Calculated properties

optPBE-vdW predicts that Ga₂GeTe in I4̄2d (biaxially strained by +3% in the (001) plane, cell otherwise fixed) has a theoretical band gap of 0.00 eV.
HSE06 predicts that GeSi₇ in Pmm2 (uniaxial strain ε = +3% along [001]) has a theoretical band gap of 0.96 eV.
HSEsol predicts that CsK2ScP2O8 in P-3m1 (-1.2% uniaxial strain along [11-20]) has a theoretical band gap of 6.32 eV.
GAM predicts that Hg₅Se₃Te₂ in C2/m has a theoretical band gap of 0.00 eV.
PBEsol+D3(BJ) gives Au₅AgGa in P4/mmm a theoretical band gap of 0.00 eV.
HSE06 gives Ti3NbCN3 in Pmm2 (on the lattice of Ti3VCN3) a theoretical band gap of 0.00 eV.
HSE06 predicts that GePb₂Si₂C₄Sn in P1 (under uniaxial strain of +1% in the [001] direction, other dimensions fixed) has a theoretical band gap of 1.10 eV.
HSE06 gives YRhIn₂ in Cmcm (biaxially strained by +1.6% in the (100) plane, cell otherwise fixed) a theoretical band gap of 0.00 eV.
LDA gives K2PbSe2O8 in R-3m a theoretical band gap of 3.26 eV.
r2SCAN predicts that Be₂AgGaSe₄ in I4̄2m has a theoretical band gap of 2.15 eV.
DD-r2SCANH predicts that CuPS3 in P42/mnm (+3.6% uniaxial strain along [001], other dimensions held) has a theoretical band gap of 2.42 eV. Experimentally, unstrained CuPS3 (P42/mnm) has a band gap of 2.2 eV (298 K, UV-vis diffuse reflectance).
LDA predicts that AlTaO₄ in Cmmm has a theoretical band gap of 1.81 eV.
HISS gives SrY2F8 in C2/m (-0.5% uniaxial strain along [001]) a theoretical band gap of 10.57 eV.
B3LYP gives ScRhTe in F4̄3m a theoretical band gap of 1.50 eV.
HSE06 predicts that Na2AgAs in Cmcm has a theoretical band gap of 1.19 eV.
HSE03 predicts that ZrPt₈ in I4/mmm has a theoretical band gap of 0.00 eV.
LDA gives N in Immm (P = 1.5 GPa) (remark: doubtful: it relaxed to a cell whose proportions differ from the given one's by over 8%) a theoretical band gap of 5.78 eV. Experiment gives N2 (Pa-3) an optical gap of 8.5 eV (film, 6 K, VUV absorption).
HSE06 predicts that NaGaSSe in I2₁2₁2₁ has a theoretical band gap of 3.33 eV.
HSE06 predicts that two-layer pseudowollastonite (CaSiO₃) (+1% biaxial strain parallel to (001)) has a theoretical band gap of 6.44 eV.
LDA predicts that HfZr₂GeO₈ in Cmm2 (at the lattice parameters of HfTi₂GeO₈) has a theoretical band gap of 2.70 eV.
r2SCAN+D3(BJ) predicts that LiAuF₂ in R3̄m has a theoretical band gap of 1.44 eV.
DD-r2SCANH predicts that KZnAuSe₂ in Cmme has a theoretical band gap of 2.77 eV.
r2SCAN gives α-quartz GeO₂ (under uniaxial strain of +1.6% in the [11̄00] direction, other dimensions fixed) a theoretical band gap of 4.18 eV. Measurements on unstrained GeO2 (hexagonal, quartz type, P3121) find a band gap of 6.6 eV.
r2SCAN+SOC predicts that Mo₂SbP in Pmn2₁ has a theoretical band gap of 0.00 eV.